{"compound": "cubic double perovskite Sr2CrReO6", "method": "LAK", "remark": "doubtful", "net magnetization [μB/atom]": 0.10, "measured": "Sr2CrReO6 (Fm-3m): saturation moment per atom 0.129 μB (film, magnetometry)"}
{"compound": "orthorhombic Ga2AlN2As", "space_group": "Imm2", "method": "MACE-MPA-0 (machine-learned potential)", "remark": "doubtful: it relaxed to a cell whose proportions differ from the given one's by over 8%", "formation enthalpy [eV atom⁻¹]": -0.46}
{"compound": "cubic CuIr7", "space_group": "Fm-3m", "system": "-1% biaxial strain in the (001) plane", "method": "HISS+SOC", "density of states within about 0.2 eV of the Fermi energy [states/eV per atom]": 0.634}
{"compound": "Y3Cu4As4", "space_group": "Immm", "method": "PET-OMat-S (machine-learned potential)", "remark": "without LO-TO splitting", "ω_max(Γ) [cm^-1]": 284}